Task: estimate the optB88-vdW result for SnPtS4 (C2/m).
Answer: volume per atom 21.7 A^3/atom

Task: estimate the DFT (PBEsol) result for Zn2Ga3AlO8 (R-3m) (-0.75% (0001) biaxial strain).
Answer: m_e* 0.26 m_0

Q: What does DFT-LDA give for TlBiMo2O6 (Pmm2)?
A: The electronic DOS in a window of about ±0.2 eV centered on the Fermi energy is 0.305 states/eV per atom.

Q: What does EAM (force field) give for titanium (Ti) (Im-3m) (at 6 GPa)?
A: The volume per atom is 16.2 A^3/atom.
Experiment gives Ti (Im-3m) at ambient pressure a volume of 17.68 Å³/atom (298 K, diffraction).

Q: What does DFT (PBEsol) give for InGa2Al2N5 (R3m) (uniaxial strain ε = +1.5% along [1-100])?
A: The m_e* is 0.18 m_0.

Task: estimate the DFT (PBEsol) result for indium monosulfide (InS) (I4/mcm) (uniaxial strain ε = +0.75% along [110]).
Answer: volume per atom 24.3 A^3/atom
In the lab, unstrained InS (Pnnm) shows a volume of 23.29 Å³/atom (diffraction).

Q: What does DFT (PBE) give for HfTiWN3 (P3m1)?
A: The electronic DOS in a window of about ±0.2 eV centered on the Fermi energy is 0.481 states/eV per atom.

Q: What does DFT (PBEsol) give for cubic germanium telluride (Fm-3m)?
A: The G_Hill is 45.92 GPa, the Young's modulus (Voigt–Reuss–Hill average) is 108.3 GPa, the elastic stiffness coefficient c11 is 174.8 GPa, the elastic stiffness coefficient c12 is -2.86 GPa and the elastic stiffness coefficient c44 is 28.55 GPa.
When GeTe (R3m) is measured, the shear modulus is 23.4 GPa (ultrasonic pulse-echo time of flight) and the Young's modulus is 50.9 GPa (resonant ultrasound spectroscopy at room temperature).

Task: estimate the HSE06 hybrid DFT result for Hf2TiGeO8 (P2/m).
Answer: calculated E_g (direct) 3.846 eV

Q: What does CHGNet 0.3.0 (machine-learned potential) give for γ-Ca2SiO4 (Pnma) (-3% biaxial strain in the (001) plane)?
A: The strain-induced change in total energy is 10.33 meV per atom and the mean in-plane stress (negative in compression) is -4.018 GPa.

Task: estimate the DFT (PBEsol) result for PbSi3C4 (R3m) (at the lattice parameters of GeSi3C4).
Answer: average nearest-neighbor distance 1.816 Å and average of the 4 shortest interatomic distances from the Pb site 2.219 Å

Q: What does HSEsol give for a two-dimensional crystal of BiSbTe3 (in-plane ε_xx = ε_yy = +0.8%) (remark: doubtful)?
A: The IP is 5.57 eV.

Q: What does DFT (PBEsol) give for InB3Al2N6 (Cm)?
A: The crystallographic density D_x is 4.391 g cm⁻³, the average nearest-neighbor distance is 1.660 Å, the lattice parameter a is 11.29 Å, the cell parameter along the b axis is 2.830 Å, the unit-cell parameter c is 7.137 Å and the angle β between the conventional lattice vectors a and c is 108.9 °.

Q: What does DFT-LDA give for Hf2ZrTiO8 (P-42m) (uniaxial strain ε = -0.75% along [100])?
A: The calculated band gap is 3.33 eV.

Task: estimate the r²SCAN+rVV10 result for MnP-type palladium monogermanide (Pnma) (under uniaxial strain of -2.25% in the [001] direction, other dimensions fixed) (remark: doubtful: the k-mesh, or the interpolation on it, may be too coarse).
Answer: electronic DOS in a window of about ±0.2 eV centered on the Fermi energy 0.225 states/eV per atom

Q: What does r2SCAN meta-GGA give for Rb2AuCuO2 (C2/m)?
A: The volume per atom is 25.5 A^3/atom.

Task: estimate the DFT (PBEsol) result for Ba2TiSnO6 (P4/mmm) (+1.6% (001) biaxial strain).
Answer: strain-induced change in total energy 6.441 meV per atom and mean in-plane stress (negative in compression) 4.936 GPa

Task: estimate the DFT (PBE) result for Sr2BiTaO6 (Pmm2).
Answer: ΔE_f -2.44 eV/atom

Task: estimate the DFT (PBE) result for SnSiGe2O8 (P2/m) (shear strain of +1.12% between the [001] and [010] directions).
Answer: calculated band gap 1.44 eV

Q: What does r²SCAN+rVV10 give for Ge2Bi2Se5 (P-3m1)?
A: The lattice parameter a is 4.062 Å, the unit-cell parameter c is 16.32 Å, the crystallographic density D_x is 6.819 g cm⁻³ and the average nearest-neighbor distance is 2.827 Å.

Task: estimate the DFT (PBEsol) result for Na4Ca2CS2 (P4/mmm) (remark: doubtful: it includes the strain energy of another functional's geometry).
Answer: ΔE_f -0.23 eV/atom

Q: What does MACE-MPA-0 (machine-learned potential) give for Mo5Ag (P2/m) (uniaxial strain ε = +1% along [001])?
A: The strain-induced change in total energy is 0.927 meV per atom and the uniaxial stress (+ tensile, − compressive) is 1.863 GPa.

Q: What does DFT-LDA give for Pd3Co2NiSi3 (Pm) (remark: doubtful: the run may have ended in a false, metastable or unconverged electronic or spin state)?
A: The magnetic moment is 0.01 μ_B/atom.

Task: estimate the PBE+D3(BJ) result for HfSSe (C2/m) (shear strain of +0.75% between the [010] and [001] directions).
Answer: average nearest-neighbor distance 2.577 Å, shortest Hf–neighbor distance in the first coordination shell 2.537 Å and maximum first-shell bond length around hafnium 2.663 Å

Q: What does DFT (PBEsol) give for LuYAl2O6 (P4/mmm)?
A: The lattice parameter a is 3.658 Å, the unit-cell parameter c is 7.315 Å, the crystallographic density D_x is 7.022 g cm⁻³, the average nearest-neighbor distance is 1.976 Å, the shortest O–neighbor distance in the first coordination shell is 1.816 Å and the maximum first-shell bond length around oxygen is 1.841 Å.

Task: estimate the PBE+D3(BJ) result for Mo4S3Se3Te2 (Pm) (-2% (001) biaxial strain).
Answer: lattice parameter a 5.554 Å, cell parameter along the b axis 3.217 Å, unit-cell parameter c 12.88 Å, crystallographic density D_x 7.016 g cm⁻³, average nearest-neighbor distance 2.474 Å and shortest Te–neighbor distance in the first coordination shell 2.695 Å

Q: What does RPBE give for BaCaNb2O6 (Imm2)?
A: The electronic DOS in a window of about ±0.2 eV centered on the Fermi energy is 0.261 states/eV per atom.

Task: estimate the DFT (PBEsol) result for copper (Cu).
Answer: bulk modulus 166 GPa
Experimentally, Cu (Fm-3m) has a bulk modulus of 140 GPa (cold-drawn).

Q: What does DFT (PBE) give for antiperovskite Ca3SnO (Pm-3m) ((001) in-plane biaxial strain of +1.5%, no out-of-plane cell relaxation) (remark: without LO-TO splitting)?
A: The maximum zone-center phonon frequency (no LO-TO splitting) is 279 cm⁻¹.

Task: estimate the rev-vdW-DF2 result for CoRuGeSi (P4mm).
Answer: volume per atom 13.0 A^3/atom

Task: estimate the LDA+U result for iron antimonate (FeSbO4) (Cmmm).
Answer: magnetic moment 0.00 μ_B/atom

Q: What does PET-MAD-S 1.6 (machine-learned potential) give for Y2CdSe4 (P-6m2) (at 1.5 GPa)?
A: The volume per atom is 32.0 A^3/atom.